DFT results

| Compound | Space group | experiment | Method | Mean atomic volume [Å³ per atom] |
|---|---|---|---|---|
| MnTi4(PO4)6 | No. 148 | - | r2SCAN+U | 12.8 |
| Rb2MnBr4 | No. 139 | - | DFT-r2SCAN | 34.7 |
| TaBe4C3 | R-3m | - | DFT-r2SCAN | 7.9 |
| MoCl3 | No. 221 | MoCl3 (C2/c): volume 22.32 Å³/atom (diffraction) | r2SCAN+U+rVV10 | 29.5 |
| TlAuS2 | No. 127 | - | DFT-HSE06 | 25.9 |
| CsCu3O2 | No. 164 | volume 21.65 Å³/atom (diffraction) | DFT-HSE06 | 22.5 |
| ZnGaBS4 | No. 82 | - | HSEsol | 17.5 |
| Pa(BH4)4 | I-42m | - | r2SCAN+rVV10 | 6.9 |
| K2Fe2F13 | No. 2 | - | DFT-r2SCAN | 14.4 |
| K2Cu3Mn3O12 | P2 | - | r2SCAN+U | 13.8 |
| LiBi(CO3)2 | C2 | - | DFT-HSE06 | 12.0 |
| MgCrAs | No. 129 | - | DFT-r2SCAN | 19.6 |
| CsGaSnTe4 | No. 23 | - | r2SCAN+rVV10 | 41.5 |
| NaMnCrCl6 | No. 146 | - | DFT-r2SCAN | 22.6 |
| Cs2KTiF6 | No. 139 | Cs2KTiF6 (Fm-3m): volume 18.93 Å³/atom (diffraction) | DFT-r2SCAN | 18.8 |
| LiZn2AlTe4 | No. 82 | - | r2SCAN+rVV10 | 28.6 |
| K2PdS2 | No. 71 | - | DFT-r2SCAN | 24.2 |
| Li3Lu3C2Cl4 | No. 164 | - | DFT-r2SCAN | 16.8 |
| CaEuTe2 | No. 62 | - | DFT-PBE | 34.3 |
| Fe2O3 | No. 36 | Fe2O3 (R-3c): volume 10.04 Å³/atom (diffraction) | r2SCAN+U | 10.7 |
| LaRh4B4 | No. 86 | - | DFT-r2SCAN | 12.8 |
| FeV2Se4 | No. 109 | - | r2SCAN+rVV10 | 20.8 |
| FeGeF6 | No. 148 | - | DFT-r2SCAN | 12.2 |
| Cd3V2O8 | No. 12 | - | DFT-r2SCAN | 13.0 |